{"formula": "In1 Rh2 Ta2", "sg": "No. 139", "xc": "DFT (PBEsol)", "average volume per atom [Å^3/atom]": 16.6}
{"formula": "V5Se2", "sg": "I4/mmm", "case": "+1.5% shear strain between [100] and [001]", "xc": "HSE12", "calculated band gap [eV]": 0.00}
{"formula": "Hf1 S6 Ta1 V1", "sg": "No. 148", "case": "R-3-ordered, unlike-pair fraction 100%", "xc": "r2SCAN+D3(BJ)", "ρ [g/cm³]": 5.541, "avg. NN distance rNN [Å]": 2.446, "length of lattice vector a [Å]": 5.995, "lattice parameter c [Å]": 34.82}
{"formula": "C8 O4 Te2", "sg": "No. 29", "xc": "PBEsol+D3(BJ)", "hole eff. mass (directional harmonic avg.) [m_0]": 1.817}
{"formula": "Ge3 Hf1 O8", "sg": "No. 3", "xc": "DFT (r2SCAN)", "calculated band gap [eV]": 3.40}
{"formula": "Ir3 Y2 Zr1", "sg": "No. 123", "case": "(001) plane strained biaxially by -2%", "xc": "PET-MAD-S 1.6 (machine-learned potential)", "strain-induced change in total energy [meV/atom]": 8.341, "average of the two in-plane principal stresses (tension taken as positive) [GPa]": -3.620}
{"formula": "O8 Pb2 Ti3", "sg": "No. 12", "xc": "PBEsol0", "calculated Eg (direct) [eV]": 3.744}
{"formula": "Ca1 In7 Ir2", "sg": "No. 139", "xc": "DFT (PBEsol)", "average volume per atom [Å^3/atom]": 22.3}
{"formula": "Co5 In2 Ni1", "sg": "No. 160", "case": "(10-10) plane strained biaxially by +2%", "xc": "hybrid DFT (HSE06)", "calculated band gap [eV]": 0.00}
{"formula": "O1 Tl2", "sg": "No. 166", "xc": "r2SCAN+D3(BJ)", "average volume per atom [Å^3/atom]": 22.9, "observed": "volume = 22.51 Å³/atom (diffraction)"}
{"formula": "Co8 Ir1 Ni1", "sg": "No. 156", "xc": "PBEsol+DMFT", "calculated band gap [eV]": 0.00}
{"formula": "Cd4 Mg1 Te7 Zn2", "sg": "No. 44", "xc": "DFT (r2SCAN)", "hole eff. mass (directional harmonic avg.) [m_0]": 0.267}
{"formula": "MnCo2Al", "sg": "Fm-3m", "case": "-0.75% biaxial strain in the (001) plane", "xc": "DFT (PBEsol)", "magnetic moment [μB per atom]": 1.00, "observed": "unstrained MnCo2Al (L2_1 Heusler, Fm-3m): saturation moment per atom = 1.01 μB"}
{"formula": "Sn6Si3C", "sg": "I-4m2", "case": "at 1 GPa", "xc": "DFT (PBEsol)", "average volume per atom [Å^3/atom]": 25.4}
{"formula": "Li1 Ni5 P1", "sg": "No. 123", "xc": "r2SCAN+rVV10", "magnetic moment [μB per atom]": 0.16}
{"formula": "Ca1 N2 Sn1", "sg": "No. 129", "xc": "DFT (LDA)", "average volume per atom [Å^3/atom]": 15.2}
{"formula": "Cl2 Ge1 O2 Sn1", "sg": "No. 99", "xc": "rev-vdW-DF2", "E_f [eV atom⁻¹]": -1.12}
{"formula": "C1 Hf1 Si1 Ti1", "sg": "No. 6", "case": "(100) plane strained biaxially by +1%", "xc": "DFT (PBEsol)", "mean density of states in a window of roughly ±0.2 eV centred on EF [states/eV per atom]": 0.401, "strain-induced change in total energy [meV/atom]": 2.733, "average of the two in-plane principal stresses (tension taken as positive) [GPa]": 3.183}
{"formula": "Cd1 Mn3 O4", "sg": "No. 166", "xc": "DFT (PBEsol)", "magnetic moment [μB per atom]": 0.00}
{"formula": "Sc2PtCu2", "sg": "I4/mmm", "xc": "DFT (r2SCAN)", "average volume per atom [Å^3/atom]": 16.0}
{"formula": "In2Al5As4P3", "sg": "R3m", "case": "at 2 GPa", "xc": "hybrid DFT (HSE06)", "average volume per atom [Å^3/atom]": 22.7}
{"formula": "Ga2 In1 Pt2 Sc1", "sg": "No. 164", "xc": "DFT (r2SCAN)", "mean density of states in a window of roughly ±0.2 eV centred on EF [states/eV per atom]": 0.410}
{"formula": "Nb1 O10 Ta2 V1", "sg": "No. 8", "xc": "SCAN", "remark": "doubtful: it includes the strain energy of another functional's geometry", "E_f [eV atom⁻¹]": -2.80}
{"formula": "Nb6 Ta5 W1", "sg": "No. 71", "xc": "HSEsol", "mean density of states in a window of roughly ±0.4 eV centred on EF [states/eV per atom]": 1.032}
{"formula": "Be1 Cu2 S4 Si1", "sg": "No. 39", "xc": "DFT (LDA)", "remark": "doubtful", "hole eff. mass (directional harmonic avg.) [m_0]": 0.912}
{"formula": "Cr5 Ir1", "sg": "No. 123", "case": "(001) plane strained biaxially by +1.5%", "xc": "DFT (PBEsol)", "length of lattice vector a [Å]": 2.858, "lattice parameter c [Å]": 8.713, "ρ [g/cm³]": 10.55, "avg. NN distance rNN [Å]": 2.449, "shortest bond length from Cr to its first coordination sphere [Å]": 2.407, "maximum first-shell bond length around chromium [Å]": 2.858}
{"formula": "W3MoO12", "sg": "I4mm", "case": "+2.4% uniaxial strain along [100]", "xc": "TASK", "optical transition energy (median) [eV]": 5.191}
{"formula": "Au1 Rh1 Ta1 Zn1", "sg": "No. 119", "xc": "DFT (PBEsol)", "mean density of states in a window of roughly ±0.2 eV centred on EF [states/eV per atom]": 0.893, "⟨vF⟩ [10⁵ m/s]": 2.458}
{"formula": "MgAu4In2", "sg": "I4/mmm", "xc": "DFT (PBEsol)", "mean density of states in a window of roughly ±0.2 eV centred on EF [states/eV per atom]": 0.287}
{"formula": "Ge4 Nb4 Ta1 Ti1", "sg": "No. 83", "case": "(110) plane strained biaxially by +2.25%", "xc": "PET-MAD-S 1.6 (machine-learned potential)", "strain-induced change in total energy [meV/atom]": 14.72, "average of the two in-plane principal stresses (tension taken as positive) [GPa]": 6.172}
{"formula": "Br2 Cl4 Rb2 Te1", "sg": "No. 139", "xc": "PET-OMat-S+D3(BJ) (machine-learned potential)", "lowest optical-branch frequency at the BZ center (negative for an imaginary mode) [cm⁻¹]": -32.29}
{"formula": "scheelite-type NaO4I", "xc": "DFT (PBEsol)", "length of lattice vector a [Å]": 5.340, "lattice parameter c [Å]": 11.72, "ρ [g/cm³]": 4.249, "avg. NN distance rNN [Å]": 1.914, "shortest bond length from Na to its first coordination sphere [Å]": 2.518, "maximum first-shell bond length around sodium [Å]": 2.551, "observed": "a = 5.32, c = 11.93 Å (scheelite type), density = 4.17 g/cm³"}